DFT results

## reaction chd* → cyclo[CH2CHCHCHCHCH]* + H* on Si-terminated Mo5Si3(110), chd: 1,3-cyclohexadiene
optB88-vdW//rev-vdW-DF2 results
remark: the same calculation in rev-vdW-DF2 missed its lab check; the barrier may be too low, as DFT didn't follow the whole path
activation energy from the adsorbed reactant: 0.98 eV
TS energy vs. gas-phase reactant: -0.80 eV

## amorphous In-Ga-Zn oxide (In:Ga:Zn = 2:1:1), O atom (of a hydroxyl; neighbours In at 2.22 Å (which has 5 O), In at 2.30 Å (6 O), In at 2.45 Å (6 O); H at 0.986 Å; 0.99 Å from the defect) at interstitial H (charge +1; as a hydroxyl; nearest metals In at 2.6 Å, Ga at 2.6 Å, In at 2.6 Å, Ga at 2.6 Å and In at 2.9 Å)
HSE06 ΔSCF on r²SCAN geometries results
remark: a learned potential made the glass; includes a lasting rearrangement of the glass; without the cell's charged background, about 0.2 eV higher per unit of positive charge
O 1s core-level binding energy shift relative to the O average in the defect-free film: 1.26 eV

## Cl adatom on Ir(111) precovered with 7.8 CO per nm², 1.03 nm² cell
r²SCAN+rVV10//rev-vdW-DF2 results
remark: the same calculation in rev-vdW-DF2 missed its lab check on clean surfaces; the layer rearranges into a higher form than its reference, and a lower one may exist
adsorption energy (negative values indicate binding): -3.05 eV
change in adsorbate binding energy from the clean surface (positive = weakened, negative = strengthened): 0.35 eV

## amorphous form of In2O3, In atom (neighbours O at 2.13, 2.19, 2.20 and 2.23 Å; H at 1.76 Å; nearest metal In at 3.26 Å; 1.76 Å from the defect) at an O vacancy holding one H (charge -1; as H on metal; the missing O was bonded to 3 In; nearest metals In at 2.1 Å, In at 2.4 Å, In at 2.5 Å, In at 3.2 Å and In at 3.6 Å)
LAK ΔSCF on r²SCAN geometries results
remark: not checked against measurements; a learned potential made the glass; it may ionize in a larger cell; metals trap two of the electrons, and in HSE06 such forms are almost never as stable as charge +1; includes a lasting rearrangement of the glass; without the cell's charged background, about 0.2 eV higher per unit of positive charge
In 3d core-level binding energy shift relative to the In average in the defect-free film: 0.20 eV

## the gas-phase reaction Mo(OH)4 → Mo(OH)3 + OH
ωB97M-V//PBE0-D3(BJ) results
remark: not checked against measurements
bond dissociation enthalpy (BDE) at 298 K: 349.8 kJ/mol
reaction Gibbs energy, Δ_rG, at T = 298 K and p = 1 bar: 307 kJ/mol
reaction Gibbs energy, Δ_rG, at T = 500 K and p = 1 bar: 277 kJ/mol
reaction Gibbs energy, Δ_rG, at T = 700 K and p = 1 bar: 247 kJ/mol

## interstitial H at the Σ9 (221)[1-10] STGB in NiAl (CsCl type), one solute atom per 0.74 nm²
PBEsol results
remark: not checked against measurements; the cut leaves faces that lie above the crystal's plain ones
Rice-Wang change in work of separation per solute atom, solute at its most stable site on either fracture surface (negative if embrittling): -0.81 eV

## rutile SnO2, Ga(Sn), charge 0, spin 1/2, about C2v symmetry, nucleus: O with 2 Sn at 2.19 Å and 1 Ga at 2.20 Å, with the most spin
HSE06 results
p-orbital spin population in the atom's PAW sphere: 0.713 electrons

## 3C-SiC, Cu(Si), neutral, 3 unpaired electrons, 1e20 defects/cm³
r²SCAN + T-matrix and Boltzmann transport results
remark: this method missed its lab check; leaves out scattering by the defect's spin or reorientation
average rate of phonon scattering by defects at 2 THz from bond-stiffness changes alone: 0.086 ns⁻¹
average rate of phonon scattering by defects at 3 THz from bond-stiffness changes alone: 0.46 ns⁻¹
average rate of phonon scattering by defects at 4 THz from bond-stiffness changes alone: 1.6 ns⁻¹
average rate of phonon scattering by defects at 6 THz from bond-stiffness changes alone: 16 ns⁻¹
average rate of phonon scattering by defects at 8 THz from bond-stiffness changes alone: 130 ns⁻¹
average rate of phonon scattering by defects at 12 THz from bond-stiffness changes alone: 85 ns⁻¹

## CH2NC(ads) → CHNC(ads) + H(ads) on the Ru(0001) surface
r²SCAN+rVV10//rev-vdW-DF2 results
remark: the same calculation in rev-vdW-DF2 missed its lab check
activation energy from the adsorbed reactant: 0.31 eV

## AlMe2Cl adsorbed on Ge(100)-(2×1), with one OH and one H on each dimer, and every OH on the same side of the row, coverage 0.78 per nm², intact
RPBE-D3//r²SCAN+rVV10 results
remark: not checked against measurements; counts from the monomer, though the vapour can be largely dimers
E_ads (negative for stable adsorption): -1.60 eV

## In dangling bond (backed by two As and one O) with added F near the interface of HfO2 on In-terminated InAs(001), 0.2 Å into the InAs from interface 1, the upper cation-terminated (001) face of InAs against HfO2
r2SCAN results
remark: one site in one model; the site was built around H, so may be tight; a lower structure may be missing; the passivant also bonds to other atoms; not checked against measurements
binding energy (positive if bound) relative to interstitial F 7.8 Å into the InAs (Fermi level at the VBM of InAs): 1.13 eV
binding energy (positive if bound) relative to interstitial F 7.8 Å into the InAs (Fermi level at mid-gap of InAs): 1.13 eV
binding energy (positive if bound) relative to interstitial F 7.8 Å into the InAs (Fermi level at the CBM of InAs): 1.13 eV

## the gas-phase reaction HfF4(py) → HfF4 + pyridine, py: pyridine
ωB97M-V//PBE0-D3(BJ) results
remark: not checked against measurements
bond dissociation enthalpy (BDE) at 298 K: 108.9 kJ/mol
reaction Gibbs energy, Δ_rG, at T = 298 K and p = 1 bar: 65 kJ/mol
reaction Gibbs energy, Δ_rG, at T = 500 K and p = 1 bar: 34 kJ/mol
reaction Gibbs energy, Δ_rG, at T = 700 K and p = 1 bar: 2 kJ/mol

## gas-phase reaction Rh(acac)3 → Rh(acac)2 + acac, acac: acetylacetonato
a collision-limit estimate on r²SCAN-D4//PBE0-D3(BJ) results
remark: not checked against measurements
common logarithm of an upper bound on the high-pressure-limit rate constant in s⁻¹ at 200 °C: -11.9
common logarithm of an upper bound on the high-pressure-limit rate constant in s⁻¹ at 300 °C: -5.9
common logarithm of an upper bound on the high-pressure-limit rate constant in s⁻¹ at 400 °C: -1.7

## gaseous AlMe(acac), name: (acetylacetonato)(methyl)aluminium
ωB97M-V without VV10//ωB97X-D3(BJ) results
permanent dipole moment (PDM): 4.83 D

## corundum (Al2O3), Li(Al), in its lowest form at each charge
DD-r²SCAN results
remark: not checked against measurements
charge-state transition level (−/2−) referenced to the VBM: 2.53 eV
pressure coefficient of the (-1/-2) charge transition level with respect to the valence band edge: 2 meV/GPa
rate of change with pressure of E_C − E_T for the (-1/-2) level: 49 meV/GPa

## otherwise H-terminated Si(001)-(2×1), reaction SiH3CH3(g) → SiH3* + CH3* (dissociative adsorption; SiH3 goes to the Ge atom and CH3 to the Si atom) at the two atoms of one dimer (bare Si and bare Ge), 2.36 nm² cell
ωB97M-V//r²SCAN+rVV10 with a CCSD(T) cluster correction results
remark: not checked against measurements
adsorption energy before reaction (negative if bound): -0.55 eV
reaction energy from separated reactants to product: -2.28 eV

## (201)-oriented IrSi surface (#62), outer planes as cut: Ir/Si/Si/Ir at depths of 0.0/0.4/0.7/1.1 Å, axes: 5.6 × 3.3 × 6.3 Å
optB88-vdW//rev-vdW-DF2 results
remark: not checked against measurements
work function Φ: 5.03 eV
expt.: IrSi (Pnma): work function 5.08 eV (photoemission in UHV)

## gas-phase electron–CHBr2 collision process yielding the CHBr⁺ fragment ion, a neutral Br atom and 2 free electrons
CCSD(T)//ωB97X-D3(BJ) results
remark: not checked against measurements
reaction threshold energy from thermochemistry at 0 K: 11.88 eV

## Cl_i in amorphous InGaZnO4 with a low mass density of 5.53 g/cm³, at a site where it rests at charge -1 as a chloride ion, with Cl bonded to Zn at 2.30 Å, Zn at 2.51 Å, In at 2.77 Å, Fermi level at the conduction band minimum, against ½Cl2
HISS results
remark: a learned potential made the glass; not checked against measurements; one site in one model
defect formation energy, q = -1: -0.96 eV

## L12 Al3Sc, Fe(Sc)
r2SCAN results
remark: not checked against measurements
relaxation volume: -8.8 Å³
site-projected magnetic moment at the solute, μ_solute: 2.7 μB
defect-induced change in total magnetic moment: 3.1 μB
biaxial strain coefficient of the formation energy, (001) plane, tensile strain positive: 82 meV/%
formation energy change per unit tensile strain under [100] uniaxial stress: 34 meV/%

## polar orthorhombic (Pca21) ZrO2 with Y on 6.25% of the cation sites and compensating vacancies on 1.56% of the O sites, (111) film at -3% biaxial strain, one quasi-random Zr30Y2O63 cell, single domain, axis 1 the long one and 3 along the polarization as counted from fluorite
r²SCAN+rVV10 results
remark: not checked against measurements
effective d33 of a film clamped by its substrate, along the film normal: -6.51 pm/V

## YRu2P2 (I4/mmm), r2SCAN structure
PBEsol + Boltzmann transport with a constant relaxation time results
remark: the same calculation in r2SCAN missed its lab check on Hall coefficients for a constant mean free path
ordinary R_H at 295 K (H ∥ a, low-field limit, negative if electron-like): 5.05 ×10⁻¹⁰ m³/C
ordinary weak-field Hall coefficient at 295 K with the field along the c axis (negative for electron-like carriers): 2.46 ×10⁻¹⁰ m³/C
directional mean of the ordinary Hall coefficient for ω_cτ ≪ 1 at 295 K (R_H < 0 for electrons): 4.18 ×10⁻¹⁰ m³/C

## monoclinic P21/c phase of ZrO2 with 6.25 cat.% Sn and an uncompensated O-vacancy site fraction of 1.56%, stress-free, one quasi-random Zr30Sn2O63 cell
PBEsol results
remark: not checked against measurements
one third of the trace of the static dielectric tensor at fixed strain: 21.4
mean high-frequency relative permittivity: 5.43
lowest principal static dielectric constant at constant strain: 17.5
middle principal static relative permittivity at fixed strain: 22.2
highest principal static k value at fixed strain: 24.4

## gaseous ZnO, name: zinc monoxide
r²SCAN-D4//ωB97X-D3(BJ) results
remark: this method's mean absolute error is over its lab check's limit; the neutral has a lower form
adiabatic electron affinity (EA_a): 2.39 eV